Simulation summary

MACE-MPA-0 (machine-learned potential) predicts that W2InCuO8 (C2/c) has an average volume per atom of 12.3 Å³ per atom. Measurements on W2InCuO8 (C2/c) find a volume of 11.68 Å³/atom (diffraction).

GFN1-xTB (tight binding) predicts that Al4P3As (P-4m2) (uniaxial [100] strain of +1.6%) has an E_strain of 1.581 meV per atom and a uniaxial stress (tension positive) of 1.447 GPa.

HSE06 hybrid DFT gives Sn3Si (Pmma) a lowest q = 0 optical phonon frequency ν_opt (minus sign if imaginary) of 40.70 cm⁻¹.

HSE06 hybrid DFT predicts that Pt2Mo-type MoNi2 (Immm) (-1.5% biaxial strain in the (001) plane) (remark: without LO-TO splitting) has a maximum zone-center phonon frequency (no LO-TO splitting) of 278 cm⁻¹.

DFT (PBEsol) predicts that Ni2GeSi (Pmn21) has a resistivity ρ at 300 K of 10.1 micro-ohm cm.

AM05 gives wurtzite SiGe (pressure: 1 GPa) a theoretical smallest direct gap of 0.465 eV.

HSE06 hybrid DFT predicts that NiRu2Mo (P-6m2) (pressure: 6 GPa) has a theoretical band-gap energy of 0.00 eV.

WC predicts that AuZn (I41/amd) has a theoretical band-gap energy of 0.00 eV. Experimentally, AuZn (CsCl type, Pm-3m) has a band gap of 0 eV (a metal, no gap).

PET-OMat-S (machine-learned potential) gives GaIn2Zr3 (P4/mmm) (remark: without LO-TO splitting) a maximum zone-center phonon frequency (no LO-TO splitting) of 207 cm⁻¹.

r2SCAN meta-GGA predicts that Mo3Ta4 (P6/mmm) has an average volume per atom of 17.4 Å³ per atom.

DFT-LDA gives zirconium monocarbide (P6/mmm) (fixed ZrO cell) a density of states within about 0.2 eV of the Fermi energy of 0.602 states/eV per atom.

rVV10 predicts that YIn2Al (P4/mmm) has an average volume per atom of 23.6 Å³ per atom.

HISS+SOC predicts that K2HgSiS4 (I-42m) has a theoretical smallest direct gap of 3.244 eV and a hole conductivity effective mass (directional harmonic mean) of 1.420 m0.

r2SCAN meta-GGA gives wolframite-type scandium orthoniobate (+3% (001) biaxial strain, out-of-plane dimension fixed) a static dielectric constant ε0 of 30.5.

r2SCAN meta-GGA gives hexagonal InFeO3 (P63/mmc) (at 3 GPa) (remark: not the ground state; without LO-TO splitting) a maximum zone-center phonon frequency (no LO-TO splitting) of 658 cm⁻¹.

rVV10 predicts that Sc4O4I3Br (Cm) (remark: doubtful: the cell and its end members may not have kept one structure) has a mixing energy relative to ScOI and ScOBr in the C2/m structure of -5.500 meV per atom.

PBE0-1/3 predicts that SnPb3MgS5 (R3m) (uniaxial [0001] strain of -3.6%) has an average volume per atom of 23.9 Å³ per atom.

r²SCAN+D3(BJ) gives WK3O3F3 (R3) a lowest q = 0 optical phonon frequency ν_opt (minus sign if imaginary) of 70.55 cm⁻¹, an average high-frequency dielectric constant of 2.377, a directionally averaged long-wavelength refractive index of 1.542 and a refractive index difference ne − no of -0.065.

DFT (PBEsol) predicts that Al2Cu4HfY (P-6m2) has a lowest q = 0 optical phonon frequency ν_opt (minus sign if imaginary) of 100.3 cm⁻¹, a phonon-induced electrical resistivity parallel to the basal plane at room temperature of 15.88 micro-ohm cm, a phonon resistivity ρph parallel to c at room temperature of 64.93 micro-ohm cm, an electron-phonon coupling constant λ of 0.237 and a 300 K electron mean free path of 9.779 nm.

rev-vdW-DF2 gives Pd5Ge2Si3 (P4/mmm) a density of states within about 0.2 eV of the Fermi energy of 0.443 states/eV per atom.

DFT (PBEsol) predicts that BaP2O6 (P-31m) (on the lattice of RaP2O6) has a lowest q = 0 optical phonon frequency ν_opt (minus sign if imaginary) of 88.41 cm⁻¹, an average high-frequency dielectric constant of 3.285, a directionally averaged long-wavelength refractive index of 1.812 and a refractive index difference ne − no of 0.012. When unstrained BaP2O6 (amorphous) is measured, the refractive index is 1.5899 (at 546.1 nm).

PET-OMAD-S (machine-learned potential) gives Cu2Ga3 (P-3m1) (+2.25% uniaxial strain along [0001], other dimensions held) a lowest q = 0 optical phonon frequency ν_opt (minus sign if imaginary) of 73.73 cm⁻¹.

optB86b-vdW gives Mg4La2Zn3Hg (Amm2) (remark: doubtful: it includes the strain energy of another functional's geometry) a mixing energy relative to Mg2LaZn2 and Mg2LaHg2 in the I4/mmm structure of -0.124 meV per atom.

MS2 gives CsH2I (Pmmn) ((001) in-plane biaxial strain of +2.4%) an average volume per atom of 32.7 Å³ per atom.

GFN1-xTB (tight binding) predicts that V4C3 (Cmmm) has a shear modulus (VRH average) of 81.89 GPa, a Young's modulus (Voigt–Reuss–Hill average) of 211.8 GPa, a νH of 0.293, a polycrystalline longitudinal sound velocity of 6.918 km/s, a transverse sound velocity vt of the polycrystalline aggregate of 3.741 km/s and a Debye temperature from elastic constants of 582.4 K.

DFT (PBEsol) gives SnPb2Se3 (P-3m1) a K0 of 54 GPa.

PET-MAD-S 1.6 (machine-learned potential) predicts that Al3NbTi2 (Cmmm) (remark: without LO-TO splitting) has a maximum zone-center phonon frequency (no LO-TO splitting) of 319 cm⁻¹.

r2SCAN meta-GGA gives B19 IrW (Pmma) (+1.6% (001) biaxial strain, out-of-plane dimension fixed) a lowest q = 0 optical phonon frequency ν_opt (minus sign if imaginary) of 72.80 cm⁻¹.

PET-OMat-S (machine-learned potential) predicts that In2Ni4CaLa (P-6m2) has a K0 of 61 GPa.

DFT (PBEsol) predicts that Sc2MgSiO6 (R-3) has a C33 of 252.6 GPa, a C44 of 80.16 GPa, a νH of 0.245, a polycrystalline longitudinal sound velocity of 8.269 km/s, a transverse sound velocity vt of the polycrystalline aggregate of 4.806 km/s and a Debye temperature from elastic constants of 740.8 K.

SevenNet-l3i5 (machine-learned potential) predicts that In2Ag3Ni (P2/m) has an E_form of -0.01 eV atom⁻¹.

r2SCAN meta-GGA predicts that ZnRhTi2 (Fm-3m) (fixed Sc2RhZn cell) has a mean nearest-neighbour distance of 2.830 Å and an average nearest-neighbor distance at the 8-coordinate Ti site of 2.830 Å.